Calculations on a neutral Si-site vacancy (VSi) (site 2 of 5) in Ge₅Si₉ (C2, #5) (Si-rich environment, 28 atoms per supercell) with SevenNet-0 (machine-learned potential) yield an energy of formation of 1.89 eV. With r²SCAN, we obtain for the (001) face of rock-salt NbC (9.0 Å thick layer) a surface energy of 1.53 J/m^2. In experiments on NbC (Fm-3m), the mean surface energy is 2.35 J/m². Calculations on a sheet of 2H-TaS2 (P63/mmc) (3 layers) with vdW-DF-cx yield a vacuum work function of 6.12 eV. Experimentally, TaS2 (P63/mmc) has a work function of 5.6 eV. Calculations on the (110) face of CrMo₂ (I4/mmm, #139) (6.5 Å thick layer) with GGA-PBE (remark: doubtful) yield a computed electronic band gap of 0.00 eV. With GGA-PBEsol, we obtain for Mo₃TiCN (Imm2, #44) an a-axis length of 4.228 angstrom, a lattice parameter b of 4.246 angstrom, a c-axis length of 8.002 angstrom, a ρ of 8.364 g/cm³, a mean nearest-neighbour (NN) spacing of 2.035 angstrom and a shortest nearest-neighbor distance of 2.017 angstrom. Calculations on In₃AlN₄ (P4̄3m, #215) with GGA-PBE yield a computed electronic band gap of 0.41 eV. Calculations on a film, in (112̄0) orientation, of RbCsI₂ (~11 Å thick ({110} of the parent cubic lattice), outermost Rb replaced by Na) with revPBE+D3(BJ) yield a computed electronic band gap of 3.55 eV. Calculations on the (110) face of AlCuCoTi (Pmm2, #25) (8.7 Å thick layer) with r²SCAN yield a surface energy of 1.63 J/m^2. Calculations on the (100) face of α-CaH₂ (11.8 Å thick layer) with r²SCAN+D4 yield an ionization potential of 5.67 eV. Calculations on a neutral Sn-site vacancy (VSn) in BiSnSbTe₄ (R3m, #160) (supercell of 28 atoms) with rev-vdW-DF2 yield a mean radial shift ⟨Δr⟩ of the defect's first neighbours (negative if inward) of -0.062 angstrom and a displacement d_max of the most displaced host atom of 0.291 angstrom. Calculations on Ga₃In₂P₅ (Imm2, #44) with PET-OMAD-S (machine-learned potential) yield an average volume per atom of 22.1 A^3/atom. With WC, we obtain for the (112̄0) face of ZnCdS₂ (P3m1, #156) (3.9 Å thick layer) an electron affinity of 3.23 eV. Calculations on the (112̄0) face of Al₃NPAs (P3m1, #156) (3.7 Å thick layer) with GGA-PBEsol yield a surface energy of 0.35 J/m^2. Calculations on neutral antisite Pb on the Bi sublattice (PbBi) (site 2 of 2) in ZrBi₂PbO₆ (R3, #146) (supercell of 30 atoms) with LDA yield a mean radial shift ⟨Δr⟩ of the defect's first neighbours (negative if inward) of 0.136 angstrom and a displacement d_max of the most displaced host atom of 0.264 angstrom. With SevenNet-0 (machine-learned potential), we obtain for GeTiO₄ (P312, #149) a formation enthalpy of -2.35 eV atom⁻¹. Calculations on spinel Fe₂CdO₄ with GGA-PBE yield a spin polarisation of the electronic states near the Fermi level of 2.88 % and a highest spin moment of any atom of 3.860 μB.